{"compound": "Ba₂CaPbSe₄", "space_group": "P2/m", "method": "DFT-PBEsol", "volume [Å^3/atom]": 30.9}
{"compound": "InBPSb", "space_group": "R3m", "system": "under uniaxial strain of -1% in the [0001] direction", "method": "MACE-MPA-0+D3(BJ) (machine-learned potential)", "volume [Å^3/atom]": 21.5}
{"compound": "1T-HfS2", "space_group": "P-3m1", "method": "r²SCAN+rVV10", "volume [Å^3/atom]": 22.3}
{"compound": "Cu₃ZnAl₂", "space_group": "P4/mmm", "method": "DFT-HSE06", "volume [Å^3/atom]": 13.1}
{"compound": "Al₂CO", "space_group": "R-3m", "system": "+1% equibiaxial strain in (11-20)", "method": "DFT-r2SCAN", "volume [Å^3/atom]": 10.0}
{"compound": "RbNa₂TeF", "space_group": "P4/mmm", "method": "SevenNet-0 (machine-learned potential)", "volume [Å^3/atom]": 26.4}
{"compound": "Co4Pt", "space_group": "Immm", "method": "PET-OMat-S (machine-learned potential)", "volume [Å^3/atom]": 12.0}
{"compound": "WRu₂Pd", "space_group": "P4/mmm", "method": "MS2", "volume [Å^3/atom]": 14.1}
{"compound": "MgAl2Se4", "space_group": "I-42m", "system": "-1.5% biaxial strain in the (001) plane", "method": "DFT-PBEsol", "volume [Å^3/atom]": 24.3}
{"compound": "Cu₃BiTe₄", "space_group": "I4/mmm", "method": "r²SCAN+SOC", "volume [Å^3/atom]": 24.5}
{"compound": "In2SnS5", "space_group": "P1", "method": "PET-OMAD-S (machine-learned potential)", "volume [Å^3/atom]": 28.9}
{"compound": "La₃AuAl₃Si₂", "space_group": "P-62m", "method": "DFT-HSE06", "volume [Å^3/atom]": 22.5}
{"compound": "Mg₃HgTe₄", "space_group": "P-43m", "system": "under 6 GPa", "method": "DFT-PBEsol", "volume [Å^3/atom]": 29.7}
{"compound": "In₃PAs₂", "space_group": "Cmc2₁", "method": "PET-OMat-S (machine-learned potential)", "volume [Å^3/atom]": 28.6}
{"compound": "t-HfO₂", "system": "-3% equibiaxial strain in (110)", "method": "PET-OMAD-S (machine-learned potential)", "volume [Å^3/atom]": 10.3, "experimental value": "unstrained HfO2 (P21/c): volume 11.53 Å³/atom (diffraction)"}
{"compound": "NiCu₃Mg₂", "space_group": "P-3m1", "method": "DFT-HSE06", "volume [Å^3/atom]": 14.2}
{"compound": "Hg₂Zn₃S₂Te₃", "space_group": "R3m", "method": "SG4", "volume [Å^3/atom]": 26.7}
{"compound": "LuCuGa", "space_group": "P6₃/mmc", "method": "DFT-r2SCAN", "volume [Å^3/atom]": 17.9}
{"compound": "TaCu2", "space_group": "I4/mmm", "method": "optPBE-vdW", "volume [Å^3/atom]": 14.3}
{"compound": "TaW₂B₆", "space_group": "R-3m", "method": "r²SCAN+rVV10", "volume [Å^3/atom]": 8.9}
{"compound": "Mg₂ScAu", "space_group": "F-43m", "method": "DFT-PBEsol", "volume [Å^3/atom]": 18.8}
{"compound": "PdAu", "space_group": "C2/m", "method": "DFT-r2SCAN", "volume [Å^3/atom]": 16.2}
{"compound": "Cd₂SeS", "space_group": "P-4m2", "system": "(4+4) SL", "method": "DFT-r2SCAN", "volume [Å^3/atom]": 27.1}
{"compound": "Ta5Cr", "space_group": "P4/mmm", "method": "r²SCAN+rVV10", "volume [Å^3/atom]": 16.8}